CdKP (P4/nmm, No. 129) was studied in HSEsol, where its calculated smallest valence-to-conduction band separation at the same k-point equals 1.27 eV and its density equals 4.04 g/cc.
Within HSE06, SnCs2I2Cl2 (I4/mmm, No. 139) is found to have a calculated smallest valence-to-conduction band separation at the same k-point of 2.14 eV. Measurements on SnCs2I2Cl2 (I4/mmm) find a band gap of 2.62 eV.
NiSeO4 (Cmcm, No. 63) was studied in r2SCAN, where its calculated smallest valence-to-conduction band separation at the same k-point equals 2.78 eV.
Within HSE06, Mg3N2 (P4_2/nmc, No. 137) is found to have a calculated smallest valence-to-conduction band separation at the same k-point of 2.37 eV and a density of 2.63 g/cc. In experiments on Mg3N2 (Ia-3), the band gap is 2.8 eV and the density is 2.712 g/cm³ (298 K).
Sn3Ni27Li10O40 (P1, No. 1) was studied in r2SCAN+U, where its calculated smallest valence-to-conduction band separation at the same k-point equals 0.56 eV.
Within HSE06, BeSO4 (Cc) is found to have a calculated smallest valence-to-conduction band separation at the same k-point of 8.87 eV, a density of 2.37 g/cc and an energy relative to competing phases of -203 meV per atom. In experiments on BeSO4 (tetragonal, I-4), the density is 2.5 g/cm³ (298 K).
GaCd3SbTe3 (R3m, No. 160) was studied in r2SCAN+D3, where its calculated smallest valence-to-conduction band separation at the same k-point equals 0.38 eV.
Cd13Sb10 (P-1, No. 2) was studied in HSE06, where its calculated smallest valence-to-conduction band separation at the same k-point equals 0.56 eV.
orthorhombic Ca2Si was studied in HSE06, where its calculated smallest valence-to-conduction band separation at the same k-point equals 0.67 eV. In experiments on it, the band gap is 0.9 eV (298 K).
BaCdS2O8 (R-3m, No. 166) was studied in HSE06, where its calculated smallest valence-to-conduction band separation at the same k-point equals 5.61 eV, its density equals 4.67 g/cc and its energy relative to competing phases equals 16 meV per atom.
NaPo (P6_3/mmc, No. 194) was studied in HSE06, where its calculated smallest valence-to-conduction band separation at the same k-point equals 0.11 eV.
Within HSE06, KSbO3 (Fd-3m) is found to have a calculated smallest valence-to-conduction band separation at the same k-point of 3.50 eV, a density of 4.83 g/cc and an energy relative to competing phases of 25 meV per atom.
cubic perovskite MnPbO3 was studied in r2SCAN+rVV10, where its calculated smallest valence-to-conduction band separation at the same k-point equals 0.17 eV.
BaSF (Cmce, No. 64) was studied in HSE06, where its calculated smallest valence-to-conduction band separation at the same k-point equals 3.37 eV. Measurements on BaSF (C2/m) find a band gap of 2.7 eV (optical reflectance).
orthorhombic CrTbO3 was studied in r2SCAN+U (remark: 4f levels left out), where its calculated smallest valence-to-conduction band separation at the same k-point equals 3.05 eV. As measured, CrTbO3 (Pnma) has an optical gap of 3.27 eV (from a Tauc plot for a direct gap, at an unstated temperature, by diffuse reflectance, on a powder).
Within HSE06, BeBa2Se2F2 (Ibam, No. 72) is found to have a calculated smallest valence-to-conduction band separation at the same k-point of 4.02 eV.
Within r2SCAN, Gd2BaO4 (Cmcm, No. 63) is found to have a calculated smallest valence-to-conduction band separation at the same k-point of 3.23 eV.
TiAlKO4 (R3, No. 146) was studied in r2SCANh, where its calculated smallest valence-to-conduction band separation at the same k-point equals 5.89 eV and its density equals 2.44 g/cc.
Within r2SCAN, V4SeS3 (P-6m2) is found to have a calculated smallest valence-to-conduction band separation at the same k-point of 1.27 eV.
Ca3KSiCl3 (Pm-3m, No. 221) was studied in HSEsol, where its calculated smallest valence-to-conduction band separation at the same k-point equals 0.88 eV, its density equals 2.35 g/cc and its energy relative to competing phases equals 51 meV per atom.
K3P11 (Pbcn, No. 60) was studied in HSE06, where its calculated smallest valence-to-conduction band separation at the same k-point equals 2.78 eV, its density equals 1.90 g/cc and its energy relative to competing phases equals -22 meV per atom.
Within r2SCAN, Be9Li2H20 (I-4, No. 82) is found to have a calculated smallest valence-to-conduction band separation at the same k-point of 5.68 eV.
AlSeCl (Pnnm) was studied in HSE06, where its calculated smallest valence-to-conduction band separation at the same k-point equals 4.76 eV.
LiV2O5 (Pmn21) was studied in r2SCAN+U, where its calculated smallest valence-to-conduction band separation at the same k-point equals 1.41 eV.